First-principles data

crystal & space group & case & experiment & functional & remark & result \\
\hline
cubic Na$_{2}$TaNbO$_{6}$ & Fm$\bar{3}$m, cubic & under an applied pressure of 12 GPa & - & DFT-PBEsol & - & enthalpy relative to the Pmm2 structure 1.68 meV/atom \\
monoclinic MnBr$_{2}$ & C2/m, monoclinic & - & - & rVV10 & - & magnetic moment 0.00 μB/atom \\
rutile TiO$_{2}$ & - & ε_[001] = +1%, uniaxial & unstrained TiO2 (rutile, P42/mnm): highest zone-centre phonon = 826 cm⁻¹ (Raman-active B2g mode) & DFT-PBE & without LO-TO splitting & highest zone-center phonon 768 cm-1 \\
Ta2O5 & Pmmn & - & Ta2O5 (phase not stated): band gap = 4.2 eV (300 K) & DFT-PBEsol & - & computed band gap 2.33 eV \\
TiGeSiO6 & P2 & - & - & mBJ & - & computed smallest direct gap 5.206 eV \\
cubic perovskite BaMoO$_{3}$ & Pm$\bar{3}$m, cubic & - & - & PET-MAD-S 1.6 (machine-learned potential) & without LO-TO splitting & highest zone-center phonon 515 cm-1 \\
ZrAsBr & - & 2D form, uniaxial strain of +1.2% in the sheet plane, transverse to the shortest primitive vector & - & DFT (LDA) & - & energy relative to the unstrained cell 0.921 meV/atom; uniaxial stress, positive in tension 0.647 N/m \\
WMoO$_{6}$ & - & 2D form, +2% in-plane uniaxial strain perpendicular to the shortest lattice vector, other dimensions fixed & - & DFT-PBE & - & mean distance to the nearest neighbour 1.783 Å; height between the outermost atoms 6.381 Å; shortest distance from O to its first shell of neighbours 1.680 Å; longest distance from O to its first shell of neighbours 2.131 Å \\
Pb3Zn2S4Se & R3m & - & - & DFT-PBEsol & - & electron effective mass 0.23 m_e \\
trigonal HfSSe & P3m1, trigonal & - & - & DFT (LDA) & - & bulk modulus 44 GPa \\
trigonal SnGeSi$_{4}$ & P3m1, trigonal & - & - & revPBE & doubtful: the gap is so narrow that the bands may be inverted & electron effective mass 0.29 m_e \\
orthorhombic TiMoSi$_{2}$ & Pmc2$_{1}$, orthorhombic & - & - & DFT-PBE & - & formation energy -0.49 eV/atom \\
hexagonal TaPbSe$_{2}$ & P$\bar{6}$m2, hexagonal & under an applied pressure of 1 GPa & - & DFT-PBEsol & - & resistivity times mean free path, ρλ (in the basal plane) 13.74 10⁻¹⁶ Ω m²; resistivity times mean free path, ρλ (along c) 54.26 10⁻¹⁶ Ω m² \\
WS$_{2}$ & - & 2D form, biaxially strained in plane by -2% & - & DFT-PBE & - & ionization potential 5.60 eV \\
cubic Li$_{4}$FeF$_{7}$ & F$\bar{4}$3m, cubic & - & - & DFT (r2SCAN) & - & largest spin moment on one atom 4.269 μB \\
BiInSe$_{3}$ & - & 2D form, biaxially strained in plane by +1.5% & - & PBEsol+D3 & doubtful & electron affinity 4.78 eV \\
hexagonal GdCo$_{3}$B$_{2}$ & P6/mmm, hexagonal & - & - & DFT-PBEsol & - & density of states within about 0.2 eV of the Fermi level 0.562 states/eV per atom; spin polarisation near the Fermi level -1.55 %; largest spin moment on one atom 6.785 μB \\
trigonal Au$_{3}$In$_{4}$Sn$_{2}$ & P$\bar{3}$m1, trigonal & - & - & PET-OMat-S (machine-learned potential) & - & formation energy -0.22 eV/atom \\
monoclinic SnGeSi$_{10}$ & Cm, monoclinic & under biaxial strain of -3% in the (100) plane & - & DFT (r2SCAN) & - & hole mass (harmonic mean over directions) 0.213 m_e; mean in-plane stress, positive in tension -6.995 GPa \\
Li5NaCl6 & C2/m & - & - & DFT (LDA) & - & computed smallest direct gap 6.169 eV \\
ScSbSe$_{2}$Te & - & 2D form & - & hybrid DFT (HSE06) & - & computed band gap 1.75 eV \\
orthorhombic Ta$_{2}$NbCN$_{2}$ & Imm2, orthorhombic & - & - & PET-OMat-S (machine-learned potential) & - & formation energy -0.85 eV/atom \\
CuAu-I ordered GaInAs$_{2}$ & P$\bar{4}$m2, tetragonal & under biaxial strain of -1% in the (001) plane & - & DFT-PBEsol & without LO-TO splitting & highest zone-center phonon 242 cm-1 \\
rhombohedral SnPbSi$_{6}$ & R3m, rhombohedral & under biaxial strain of -0.5% in the (0001) plane & - & PET-MAD-S 1.6 (machine-learned potential) & - & energy relative to the unstrained cell 0.615 meV/atom; mean in-plane stress, positive in tension -0.799 GPa \\
HfCrN2 & P-6m2 & - & - & DFT-PBEsol & - & elastic constant C13 158.1 GPa; elastic constant C33 580.5 GPa; elastic constant C44 14.99 GPa; largest spin moment on one atom 1.496 μB; Poisson's ratio (Hill average) 0.380 \\
wurtzite InN & - & ε_[0001] = +1.5%, uniaxial & InN (F-43m): highest zone-centre phonon = 457 cm⁻¹ (film, Raman scattering) & PET-OMat-S (machine-learned potential) & without LO-TO splitting & highest zone-center phonon 529 cm-1 \\
vacancy-ordered double perovskite Cs$_{2}$SnCl$_{6}$ & - & under biaxial strain of -1% in the (001) plane & unstrained Cs2SnCl6 (Fm-3m): refractive index = 1.647 (at 589 nm) & DFT-PBE & - & lowest optical phonon at the zone centre (negative if imaginary) 39.13 cm⁻¹; mean electronic relative permittivity 2.726; long-wavelength refractive index (mean over directions) 1.651 \\
monoclinic TiTa$_{2}$W$_{3}$ & P2/m, monoclinic & under biaxial strain of +1.2% in the (100) plane & - & DFT-PBE & - & volume 17.0 Å³/atom \\
trigonal PbZnSSe & P3m1, trigonal & - & - & DFT-PBEsol & - & electron effective mass 0.40 m_e \\
beta-Sn-type InSb & - & under biaxial strain of +1% in the (001) plane & unstrained InSb (zincblende, F-43m): density = 5780 kg/m³ (298 K) & DFT (r2SCAN) & - & lattice constant a 5.911 Å; lattice constant c 3.195 Å; density 7.037 g/cm³; mean distance to the nearest neighbour 3.062 Å; shortest distance from Sb to its first shell of neighbours 3.062 Å; longest distance from Sb to its first shell of neighbours 3.195 Å \\
trigonal MgSiSb$_{2}$ & P3m1, trigonal & - & - & DFT-PBEsol & - & density of states within about 0.2 eV of the Fermi level 0.443 states/eV per atom; mean Fermi velocity 3.581 10⁵ m/s \\
tetragonal CsCdIBr$_{2}$ & P4/mmm, tetragonal & - & - & PET-OMAD-S (machine-learned potential) & - & shear modulus (Hill average) 13.45 GPa; Young's modulus (Hill average) 34.65 GPa; elastic constant C11 50.47 GPa; elastic constant C12 16.58 GPa; elastic constant C13 15.37 GPa; elastic constant C33 49.69 GPa \\